DFT results

CdI2-type MgI₂, +1.6% biaxial (0001) strain at constant perpendicular cell length by optB88-vdW (remark: without LO-TO splitting) -> top zone-centre optical mode 259 1/cm
HfNbRe2 (space group C2/m) by DFT (LDA) (remark: doubtful: it includes the strain energy of another functional's geometry) -> ΔHf -0.11 eV/atom
Hf₄S₄Te₃Se, nanosheet, in the Ti₄S₄Te₃Se lattice by DFT-PBEsol (remark: doubtful) -> WF 4.55 eV
Ru₄Mn (space group R3̄m, rhombohedral), at 4.5 gigapascals by MACE-MPA-0 (machine-learned potential) -> cell volume per atom 13.3 Å³ per atom
GaAs (space group P6₃/mmc, hexagonal) by DFT-PBEsol -> cell volume per atom 18.8 Å³ per atom [experimental value: GaAs (F-43m): volume 22.59 Å³/atom (diffraction)]
In₂AsSb (space group Pmc2₁, orthorhombic) by DFT (LDA) (remark: doubtful: it includes the strain energy of another functional's geometry) -> relative energy vs. P3m1 ordering -10.90 meV atom⁻¹
Mg2LaTaO6 (space group C2/m) by DFT-PBE -> cell volume per atom 13.8 Å³ per atom
TiO2 (space group P42/nmc), on the lattice of ZrO2 by B3LYP -> calculated minimum direct band gap 3.840 eV [experimental value: unstrained TiO2 (anatase, I41/amd): smallest direct gap 3.5 eV]
V3Pt (space group Pm-3n), on the lattice of V3Co by DFT-PBE -> density of states N(E) averaged over approximately EF ± 0.2 eV 1.240 states/eV per atom
Ba₂ZrTiO₆ (space group P4/mmm, tetragonal), under +2.4% shear between [100] and [001] by DFT-PBE -> calculated E_gap 1.81 eV [experimental value: unstrained Ba2ZrTiO6 (alloy, Pm-3m): band gap 3.3 eV (diffuse reflectance)]
SrPb (space group Cmcm), +2% uniaxial strain along [100], other dimensions held by DFT-PBEsol -> avg. NN distance rNN 3.265 angstrom, distance from strontium to the closest atom in its first coordination shell 3.436 angstrom, maximum distance from Sr to its first-shell neighbors 3.988 angstrom
RhCuAl₂ (space group P4/mmm, tetragonal), -1% (001) biaxial strain by DFT-PBEsol -> lowest zone-centre optic mode frequency (negative when imaginary) 132.6 1/cm
Ir₃Al (space group P3̄m1, trigonal) by SevenNet-0 (machine-learned potential) -> ΔHf -0.30 eV/atom
Ti3Se4Te2 (space group P-3m1) by DFT-r2SCAN -> calculated E_gap 0.00 eV
Sc₂Ge₂Se₂S₃ (space group P3m1, trigonal), +1% biaxial (0001) strain at constant perpendicular cell length by PBEsol0 -> calculated E_gap 1.94 eV
Pb₃SnSe₄ (space group P4/mmm, tetragonal), uniaxial [110] strain of +1.6% by DFT-HSE06 -> calculated minimum direct band gap 0.418 eV